Calculations on CaSn2N2 in R-3m, #166 with optB86b-vdW yield an atomic volume of 18.2 Å³/atom.
Experimentally, unstrained FeSi2 (P4/mmm) has a volume of 12.47 Å³/atom (diffraction). With DFT (LDA), we obtain for linzhiite (iron disilicide) (uniaxial strain ε = -1% along [001]) an atomic volume of 11.9 Å³/atom.
With DFT-PBEsol, we obtain for ordered Si0.3Ge0.7 in R3m, #160 (+1% (0001) biaxial strain) an atomic volume of 22.2 Å³/atom.
Calculations on MnZn6CoN2 in I4/mmm, #139 with DFT-r2SCAN (remark: doubtful: the cell isn't fully relaxed) yield an atomic volume of 13.0 Å³/atom.
With DFT-r2SCAN, we obtain for Ti2TaPd3Ge3 in Amm2, #38 an atomic volume of 15.6 Å³/atom.
With DFT-HSE06, we obtain for Rh2Zr3Cd in Fmmm an atomic volume of 21.3 Å³/atom.
Calculations on CdNi2Si2 in I4/mmm, #139 with DFT-r2SCAN yield an atomic volume of 14.4 Å³/atom.
Calculations on ordered In0.25Ga0.75N in P-4m2, #115 (uniaxial strain ε = +1.5% along [100]) with PET-OMat-S+D3(BJ) (machine-learned potential) yield an atomic volume of 12.6 Å³/atom.
Calculations on TiPtAl in P6_3/mmc, #194 with PET-OMat-S (machine-learned potential) yield an atomic volume of 15.5 Å³/atom.
With DFT (LDA), we obtain for Ga3B4P7 in I-4m2, #119 (6 GPa) an atomic volume of 14.0 Å³/atom.
Calculations on Ag2CdSiSeTe3 in Cm (-1.2% biaxial strain in the (100) plane) with DFT-PBEsol yield an atomic volume of 28.6 Å³/atom.
Experimentally, AgInTe2 (I-42d) has a volume of 33.02 Å³/atom (diffraction). With vdW-DF2, we obtain for silver indium telluride (AgInTe2) in I-42m, #121 an atomic volume of 40.0 Å³/atom.
With r2SCAN+D3(BJ), we obtain for YMgAl4 in F-43m, #216 an atomic volume of 19.1 Å³/atom.
With HISS, we obtain for MgPd2Ga in P4/mmm (remark: doubtful: it relaxed to a cell whose proportions differ from the given one's by over 8%) an atomic volume of 14.9 Å³/atom.
Calculations on BaAg2SiS3Se in P1, #1 with AM05 yield an atomic volume of 23.4 Å³/atom.
With DFT-r2SCAN, we obtain for Mg2ZnO3 in I4/mmm, #139 (uniaxial strain ε = -1.2% along [110]) an atomic volume of 9.4 Å³/atom.
Calculations on SrPd2In5 in Immm, #71 with MACE-MPA-0 (machine-learned potential) yield an atomic volume of 24.4 Å³/atom.
Calculations on Ir2RhPt in Pmm2, #25 with DFT-r2SCAN yield an atomic volume of 14.3 Å³/atom.
Calculations on RbSnH2 in C2, #5 with DFT (LDA) yield an atomic volume of 25.6 Å³/atom.
With PET-OMat-S+D3(BJ) (machine-learned potential), we obtain for ordered AlP0.4Sb0.6 in I-4m2, #119 an atomic volume of 25.2 Å³/atom.
With DFT-PBEsol, we obtain for TaRh2Ni in P4/mmm, #123 an atomic volume of 13.5 Å³/atom.
In the lab, BaFeO3 (R3m) shows a volume of 13.08 Å³/atom (293 K, diffraction). With OFR2, we obtain for cubic BaFeO3 an atomic volume of 11.8 Å³/atom.
Calculations on ZnGa2SiN4 in I-42m with DFT (LDA) yield an atomic volume of 10.6 Å³/atom.
With GAM, we obtain for CsNa2CuO2 in I4/mmm, #139 an atomic volume of 19.4 Å³/atom.
With r2SCAN+SOC, we obtain for Zr2Ti3WC6 in P4/mmm, #123 an atomic volume of 11.2 Å³/atom.
With PET-OMAD-S (machine-learned potential), we obtain for Cs2SnCl4I2 in I4/mmm, #139 an atomic volume of 34.9 Å³/atom.
Calculations on indium monoxide (InO) in I4/mmm, #139 with HISS yield an atomic volume of 17.8 Å³/atom.
Calculations on RuNi3Al4 in P4/mmm, #123 with OFR2 yield an atomic volume of 12.1 Å³/atom.
With HSE12s+SOC, we obtain for LiAgO2 in Pmna an atomic volume of 11.3 Å³/atom.
With DFT-PBEsol, we obtain for ordered SrNiSi2.5Ge0.5 in Amm2, #38 an atomic volume of 17.0 Å³/atom.
Measurements on unstrained HfPt3 (P63/mmc) find a volume of 15.83 Å³/atom (diffraction). Calculations on L12 HfPt3 (-1.5% (001) biaxial strain) with r2SCAN+D3(BJ)-ATM+SOC yield an atomic volume of 15.7 Å³/atom.
Calculations on ordered Sc0.25In0.25Al0.5N in C2/m, #12 (+2% (001) biaxial strain) with DFT-PBEsol yield an atomic volume of 10.3 Å³/atom.